| Crystal | Space group | Functional | Result | measured |
|---|---|---|---|---|
| rock-salt strontium telluride | - | HSEsol | heat of formation -1.97 eV per atom | - |
| TiS3 | P21/m | r2SCAN+D3 | cell volume per atom 18.4 Å3/atom | volume 18.12 Å³/atom (293 K, diffraction) |